crystal; space group; case; experiment; functional; remark; result
Ba3ZrTi2O9; Pmm2; +3.6% biaxial strain in the (001) plane; -; GGA-PBE; -; calculated band gap 2.01 eV
hcp Cu; P63/mmc; -; -; GGA-PBE; -; lowest optical phonon at the zone centre (negative if imaginary) 107.9 cm⁻¹
Zr2TiN3; P21/m; +1% (010) biaxial strain; -; SevenNet-0 (machine-learned potential); -; "energy relative to the unstrained cell 2.728 meV/atom; mean in-plane stress, positive in tension 3.760 GPa"
Ag3BO3; R32; +1.2% strain applied along the [0001] axis; unstrained Ag3BO3 (R32): volume = 13.59 Å³/atom (diffraction); DFT-LDA; -; volume 12.5 Å³ per atom
CoPt2Ni; I-4m2; -; -; SevenNet-l3i5 (machine-learned potential); -; "shear modulus (Hill average) 74.63 GPa; Young's modulus (Hill average) 202.6 GPa; elastic constant C11 281.5 GPa; elastic constant C12 219.3 GPa; elastic constant C13 207.2 GPa; elastic constant C33 297.6 GPa"
TaAs; I41md; -; -; revPBE; doubtful: it includes the strain energy of another functional's geometry; formation energy -0.47 eV per atom
YScAlN3; P3m1; -; -; PET-MAD-S 1.6 (machine-learned potential); without LO-TO splitting; highest zone-center phonon 706 cm⁻¹
half-Heusler HfCoBi; F-43m; -; -; WC; -; lowest optical phonon at the zone centre (negative if imaginary) 152.2 cm⁻¹
AuGa2; P-3m1; -; -; r2SCAN meta-GGA; doubtful; mean Fermi velocity 11.51 10⁵ m/s
Be; P63/mmc; -0.8% biaxial strain in the (0001) plane; "unstrained Be (P63/mmc): density = 1.82 g/cm³; unstrained Be (hexagonal, P63/mmc): a = 2.286, c = 3.583 Å (298 K)"; GGA-PBEsol; -; "lattice constant a 2.239 Å; lattice constant c 3.562 Å; density 1.936 g/cm³; mean distance to the nearest neighbour 2.201 Å; shortest distance from Be to its first shell of neighbours 2.201 Å; longest distance from Be to its first shell of neighbours 2.239 Å"
Nb2CSb MAX phase; -; -; -; MACE-MPA-0 (machine-learned potential); without LO-TO splitting; highest zone-center phonon 500 cm⁻¹
FeNbTe4; Pm; +1.5% (001) biaxial strain; -; rev-vdW-DF2; -; volume 24.9 Å³ per atom